Computed values

| Formula | Symmetry | Case | Method | Remark | Result | expt. |
|---|---|---|---|---|---|---|
| C<sub>3</sub>FN | P2<sub>1</sub>/m, No. 11 | - | RS-DDH | - | calculated lowest direct band-gap energy E<sub>dir</sub> 8.313 eV | - |
| K<sub>2</sub>Li<sub>2</sub>O<sub>4</sub>Pt | C2/m, No. 12 | - | HISS | - | calculated lowest direct band-gap energy E<sub>dir</sub> 4.204 eV | - |
| ordered Ga<sub>0.25</sub>Al<sub>0.75</sub>As | P-43m, No. 215 | - | evGW0@PBEsol | - | calculated lowest direct band-gap energy E<sub>dir</sub> 1.946 eV | Ga0.25Al0.75As (alloy, F-43m): smallest direct gap = 2.42 eV (300 K, Schottky barrier photoresponse) |
| CKNO | R3m, No. 160 | - | PBE0 | - | calculated lowest direct band-gap energy E<sub>dir</sub> 6.775 eV | - |
| magnesium indium selenide (MgIn<sub>2</sub>Se<sub>4</sub>) | P-42m, No. 111 | - | MS2 | - | calculated lowest direct band-gap energy E<sub>dir</sub> 1.565 eV | - |
| In<sub>2</sub>MgN<sub>4</sub>Sn | I-42m, No. 121 | - | evGW0@r2SCAN | - | calculated lowest direct band-gap energy E<sub>dir</sub> 1.119 eV | - |
| tristrontium silicate (Sr<sub>3</sub>SiO<sub>5</sub>) | P-43m, No. 215 | - | evGW0@r2SCAN | - | calculated lowest direct band-gap energy E<sub>dir</sub> 5.119 eV | - |
| RbKMgH4 | I4mm | at 10 GPa | DFT-LDA | - | calculated lowest direct band-gap energy E<sub>dir</sub> 3.395 eV | - |
| ordered In<sub>0.5</sub>Al<sub>0.5</sub>P | P-4m2, No. 115 | -1.5% (100) biaxial strain | rMGGAC | - | calculated lowest direct band-gap energy E<sub>dir</sub> 1.900 eV | In0.5Al0.5P (zincblende random alloy, F-43m): smallest direct gap = 2.6 eV (film, low-temperature optical absorption) |
| Ba<sub>2</sub>CdMgSe<sub>6</sub>Zn<sub>2</sub> | C2/m, No. 12 | -1.6% (010) biaxial strain | HSE06 hybrid DFT | - | calculated lowest direct band-gap energy E<sub>dir</sub> 2.766 eV | - |
| Mg2HgZn2Se5 | I-4m2 | - | MN15-L | - | calculated lowest direct band-gap energy E<sub>dir</sub> 1.630 eV | - |
| S<sub>3</sub>Se<sub>2</sub>TeZr<sub>3</sub> | Cm, No. 8 | -0.75% (001) biaxial strain | HSE06+D3(BJ) | - | calculated lowest direct band-gap energy E<sub>dir</sub> 0.639 eV | - |
| mercuric chloride (HgCl<sub>2</sub>) | P3m1, No. 156 | in the HgBr<sub>2</sub> lattice | r2SCAN meta-GGA | - | calculated lowest direct band-gap energy E<sub>dir</sub> 2.524 eV | unstrained HgCl2 (Pnma): band gap = 4.4 eV |
| Cd<sub>2</sub>PbSeTe<sub>2</sub> | Cm, No. 8 | - | mBJ | - | calculated lowest direct band-gap energy E<sub>dir</sub> 2.266 eV | - |
| LiNSeTh | R-3m, No. 166 | strained +2.25% in shear between [11-20] and [1-100] | HSE06 hybrid DFT | - | calculated lowest direct band-gap energy E<sub>dir</sub> 2.904 eV; elastic strain energy 1.359 meV per atom; shear stress component 1.021 GPa | - |
| CdKLiO<sub>2</sub> | C2/m, No. 12 | - | DFT-LDA | - | calculated lowest direct band-gap energy E<sub>dir</sub> 1.260 eV | - |
| ZrAuAl | F-43m | - | HSE06 hybrid DFT | - | calculated lowest direct band-gap energy E<sub>dir</sub> 0.869 eV | - |
| In<sub>2</sub>MgO<sub>6</sub>Zn<sub>2</sub> | R3m, No. 160 | -2% (11-20) biaxial strain | HISS | - | calculated lowest direct band-gap energy E<sub>dir</sub> 3.549 eV | - |
| Ag<sub>2</sub>Ba<sub>2</sub>S<sub>2</sub>Se | C2/m, No. 12 | -1.5% (001) biaxial strain | DSH | - | calculated lowest direct band-gap energy E<sub>dir</sub> 2.518 eV | - |
| Cd4HgSSe4 | R3m | - | SOGGA | doubtful: the gap is so narrow that the bands may be crossed or inverted | calculated lowest direct band-gap energy E<sub>dir</sub> 0.068 eV | - |
| Ca<sub>2</sub>In<sub>2</sub>S<sub>5</sub> | P-3m1, No. 164 | - | DFT-LDA | - | calculated lowest direct band-gap energy E<sub>dir</sub> 0.614 eV | - |
| NaSTeY | R3m, No. 160 | in the YInSTe lattice | M06 | - | calculated lowest direct band-gap energy E<sub>dir</sub> 3.155 eV | - |
| Ba2AlNbO6 | Fm-3m | +2% uniaxial strain along [111] | HSE06 hybrid DFT | - | calculated lowest direct band-gap energy E<sub>dir</sub> 4.375 eV | - |
| LaNbO4 | F-43m | - | r2SCAN meta-GGA | - | calculated lowest direct band-gap energy E<sub>dir</sub> 5.121 eV | LaNbO4 (monoclinic fergusonite, C2/c): band gap = 4.35 eV (powder, UV-vis diffuse reflectance) |